First-principles data

DFT-HSE06 predicts that tetragonal LaMnGe (space group P4/nmm, tetragonal) has a maximum spin magnetic moment on a single atom of 3.964 μ_B. In experiments on LaMnGe (P4/nmm), the ordered moment is 3.58 μB (for Mn, 2 K, neutron powder diffraction).
DFT-PBEsol predicts that Ni2InTaO6 (space group R3) has a maximum spin magnetic moment on a single atom of 1.410 μ_B.
DFT-PBEsol predicts that orthorhombic europium(II) chloride (space group Pnma, orthorhombic) has a maximum spin magnetic moment on a single atom of 6.881 μ_B.
TASK predicts that triclinic FeGe11N12O6 (space group P1, triclinic) has a maximum spin magnetic moment on a single atom of 3.792 μ_B.
DFT-HSE06 gives tetragonal Ba2TbNbO6(100) (space group I4/m, tetragonal) (t_film = 5.9 Å) a maximum spin magnetic moment on a single atom of 5.816 μ_B.
DFT-PBEsol gives Rh4CoNi4 (space group I4/mmm) a maximum spin magnetic moment on a single atom of 0.000 μ_B.
HSE03 predicts that PbFCl-type cerium oxychloride(100) (space group P4/nmm, tetragonal) (t_film = 4.0 Å) has a maximum spin magnetic moment on a single atom of 0.977 μ_B.
DFT-PBEsol gives monoclinic PbCuF4(010) (space group C2/m, monoclinic) (t_film = 8.6 Å) a maximum spin magnetic moment on a single atom of 0.685 μ_B.
r2SCAN+D3(BJ) gives monoclinic titanium trichloride (space group C2/c, monoclinic) a maximum spin magnetic moment on a single atom of 0.826 μ_B.
PBEsol+SOC predicts that trigonal TlMnAsI6 (space group P312, trigonal) has a maximum spin magnetic moment on a single atom of 4.265 μ_B and a maximum absolute local orbital moment of 0.033 μ_B.
WC gives Ba3CaRu2O9 (space group P63/mmc) (remark: not the ground state) a maximum spin magnetic moment on a single atom of 1.178 μ_B.
DFT-HSE06 gives trigonal MoZnInF6(11-20) (space group P312, trigonal) (t_film = 8.2 Å) a maximum spin magnetic moment on a single atom of 1.993 μ_B.